compound  space group  case  functional  remark  result  experiment
potassium tantalum oxide KTaO3  Pm-3m  -  B3LYP  -  bulk elastic modulus 201 GPa  bulk modulus = 230 GPa
spinel Sn3N4  -  -  revPBE+D3  -  G_iso 95.8 GPa; aggregate Young's modulus 242 GPa; Poisson's ratio of a randomly oriented polycrystal 0.264; C11 254 GPa; C12 130 GPa; C13 130 GPa  shear modulus = 64 GPa (γ, spinel, nanoindentation)
MAX-phase Ti2GeC  -  -  r2SCANh  -  G_iso 118 GPa; aggregate Young's modulus 287 GPa; Poisson's ratio of a randomly oriented polycrystal 0.222; C11 314 GPa; C12 88.6 GPa; C13 108 GPa  -
rock-salt TiN  -  -  r2SCANh  -  length of lattice vector a 4.220 Å  a = 4.244 Å
rock-salt SrS  Fm-3m  at the r2SCAN+rVV10 geometry  r2SCAN+rVV10 with independent particles and HSE06's gap  -  high-frequency dielectric constant ε∞ 4.29  electronic permittivity = 4.36 (rock-salt)
Ti2Ga  P63/mmc  -  PET-OMATPES (a learned potential that was trained on r2SCAN), at its own relaxed structure and not DFT's  -  V/N 16 Å³ per atom  volume = 16.15 Å³/atom (diffraction)
HoPt2  Fd-3m  -  rev-vdW-DF2  -  V/N 18 Å³ per atom  volume = 18.19 Å³/atom (diffraction)
KTP-type TlTiO(PO4)  -  -  HSEsol  of the electrons alone, at long wavelengths  refractive index 1.99; refractive index anisotropy (Δn) 0.0658  -
Ba2ZnSi2O7  C2/c  -  HSE06+D3  -  calculated Eg (direct) 6.20 eV  -
GdPd intermetallic  Cmcm  -  LAK  -  V/N 24 Å³ per atom  volume = 22.41 Å³/atom (diffraction)
vacancy-ordered double perovskite Rb2SnBr6  Fm-3m  at the r2SCAN+rVV10 geometry  B3LYP  -  calculated electronic band gap 2.5 eV  -
Be2SiO4  R-3  -  revPBE  -  εs 6  static permittivity = 6.21 (phenakite)
CaC2  I4/mmm  -  rVV10  -  V/N 16 Å³ per atom  CaC2 (P-1): volume = 16.32 Å³/atom (diffraction)
alpha-MgH2  P42/mnm  -  optB86b-vdW  -  formation energy from the elements -0.3 eV atom⁻¹  formation enthalpy = -74 kJ/mol, or -0.256 eV/atom (298 K)
L21 Ni2NbSn  -  -  B3LYP  -  length of lattice vector a 6.215 Å  a = 6.16 Å (experimental value quoted from Boff 1996)
Eu2ZnGe2OS6  P-421m  -  HSE06+D3  -  V/N 22 Å³ per atom  -
α-Nb2C  Pnma  -  optB86b-vdW  -  formation energy from the elements -0.6 eV atom⁻¹  Nb2C (α, orthorhombic): formation enthalpy = -186.3 kJ/mol
manganese oxide Mn2O3  Pbca  -  DFT (PBEsol)  -  V/N 10 Å³ per atom  volume = 10.43 Å³/atom (diffraction)
full-Heusler Pd2HfIn  -  -  r2SCAN+D3  -  magnetization M 0.0 μB/atom  -
BaCuB2O5  C2  geometry optimized at the r²SCAN-D4 level  HSE06 hybrid DFT  on the structure from r²SCAN+D4, of the electrons alone, at long wavelengths  refractive index 1.72; refractive index anisotropy (Δn) 0.179  -
wolframite-type MnMoO4  -  -  r2SCAN+D3  D3 may have made this false  V/N 11 Å³ per atom  MnMoO4 (C2/m): volume = 14.23 Å³/atom (diffraction)
yttrium chloride YCl3  C2/m  -  MS2  -  length of lattice vector a 6.938 Å; lattice constant b 11.990 Å; lattice parameter c 6.742 Å; beta 109.53 °  a = 6.92, b = 11.94, c = 6.44 Å (diffraction, on the paper's own axes)
cubic NbC  -  -  vdW-DF2  the same as its TO mode, since it is a metal in this method  νLO(Γ) 458 1/cm  -
SbO2  Pna21  -  revPBE  -  calculated Eg (direct) 1.84 eV  band gap = 3.26 eV (powder, UV-vis absorption at room temperature)
rock-salt EuS  Fm-3m  -  DFT (PBEsol)  -  V/N 23 Å³ per atom  volume = 26.58 Å³/atom (diffraction)
Tl3AsS4 fangite  -  at the r2SCAN+rVV10 geometry  G₀W₀@HSE06  -  calculated Eg (direct) 2.78 eV  band gap = 1.8 eV
LaRh  Cmcm  -  revPBE  -  formation energy from the elements -0.7 eV atom⁻¹  formation enthalpy = -0.584 eV/atom (298 K, high temperature calorimetry)
orthorhombic LaScO3  -  -  rev-vdW-DF2  -  calculated Eg (direct) 3.92 eV  band gap = 6.0 eV (onset of optical conductivity)
cerium boride CeB6  Pm-3m  -  revPBE+D3  -  V/N 10 Å³ per atom  volume = 10.14 Å³/atom (298 K, diffraction)
goslarite (ZnSO4·7H2O)  -  -  RPBE  -  formation energy from the elements -1.0 eV atom⁻¹  formation enthalpy = -735.6 kcal/mol for ZnSO4(H2O)7 (goslarite, 298 K)
calcium vanadium oxide CaV2O6  C2/m  geometry optimized with r2SCAN  r2SCANh  -  calculated Eg (direct) 4.15 eV  -
Heusler Pd2TiSn  Fm-3m  -  r2SCAN+D3  -  V/N 16 Å³ per atom  -